Compound  Space group  Case  Functional  Remark  Calculated band gap [eV]  experiment
chalcopyrite ZnGeAs₂  -  -  PBEsol  doubtful: so small a gap may close between the k-points  0.0  band gap = 1.15 eV
NbW3Se3STe4  Pm  -  optB88-vdW  -  0.0  -
cubic KBH₄(110) surface  F-43m  7.1 Å film  HSE06+D3(BJ)  -  6.2  -
NiNbO₄(001) surface  P2/c  9.9 Å film  PBEsol  -  0.3  -
AlBAsSb  R3m  -  revPBE  -  0.8  -
KI(001) surface  Fm-3m  18.0 Å film  HSE06@PBE  -  4.8  bulk KI (rocksalt, Fm-3m): band gap = 6.0 eV
sphalerite-type CdTe  -  -  PBE  -  0.6  band gap = 1.44 eV (cubic, direct)
SrBiS2F  P4/nmm  -  r²SCAN+D3(BJ)  doubtful: the k-points may have missed a band edge, or a crossing of bands  1.1  band gap = 1.07 eV (tetragonal layered, powder, optical absorption)
InGaAlP₃(110) surface  C222₁  15.9 Å film  HSE06@PBE  -  1.4  -
MnFeAl₂(110) surface  P4/mmm  8.1 Å film  LDA  -  0.0  -
FePtGeSi(100) surface  P2₁  9.4 Å film  PBE  doubtful  0.0  -
M'-YTaO₄  P2/c  -  PBE0@PBE  -  6.7  band gap = 5.1 eV (powder, absorption edge and luminescence excitation)
β-AlGaO₃  -  -  GLLB-SC  -  5.6  AlGaO3 (alloy, R-3c): band gap = 6.45 eV (film, XPS energy-loss onset)
rutile-type SiO₂  -  -  LDA  -  5.7  optical gap = 8.75 eV (single crystal, 290 K, optical absorption threshold)
open-framework Si (Si24)  -  (001) surface plane, 12.8 Å film, hydrogen-capped  PBE  -  0.6  bulk Si (Si24, orthorhombic, Cmcm): band gap = 1.3 eV (direct, approximate value)
Ta₄Nb₃MoC₆  Pm  -  PBEsol  -  0.0  -
Co₂Al₅(100) surface  C2/m  12.6 Å film  PBE  -  0.0  -
Janus PtSSe  P3m1  isolated sheet, 4 layers  optB88-vdW  -  0.0  -
rock-salt ScS(110) surface  Fm-3m  3.6 Å film  PBE  -  0.0  bulk ScS (Fm-3m): band gap = 0 eV (metallic, no gap)
RuNiAl₃(110) surface  I4mm  8.6 Å film  PBEsol  -  0.0  -
ordered Ta₀.₅Nb₀.₅P  Pmm2  -  r2SCAN  -  0.0  -
CdMnSeTe(11-20) surface  R3m  8.7 Å film  PBEsol  not the ground state  0.3  -
ordered Hf₀.₂₅Zr₀.₇₅O₂  Immm  -  HSE06  -  5.2  -
HfO₂(100) surface  P4₂/nmc  7.2 Å film  LDA  -  3.6  bulk HfO2 (P21/c): band gap = 5.9 eV
rock-salt SnSe  Fm-3m  -  HSE06  -  0.2  SnSe (orthorhombic, Pnma): band gap = 0.9 eV
Mo2S3Te  -  sheet  PBE0@PBE  -  2.7  -
δ-AuSn  P63/mmc  (10-10) surface, 7.5 Å film  r2SCAN  -  0.0  bulk AuSn (B8_1, P63/mmc): band gap = 0 eV (a metal, no gap)
CuPt-ordered InGaP2  R3m  -  LDA  -  0.4  band gap = 1.85 eV (CuPt-ordered, 298 K, ordered alloy, smallest gap observed)
ordered Sn₀.₅Ge₀.₅O₂  -  isolated sheet  r2SCAN  -  3.5  -
ZrSSe  P6₃mc  isolated sheet, 4 layers  r2SCAN  -  0.3  ZrSSe (P-3m1): band gap = 1.46 eV (single crystal, n-type, approximate)
marcasite-type RuAs2  Pnnm  (100) surface, 5.4 Å film  PBEsol  -  0.0  bulk RuAs2 (Pnnm): band gap = 0.69 eV (powder, temperature-dependent resistivity)
Ga₂AlAs₃  Imm2  -  optB88-vdW  -  0.6  -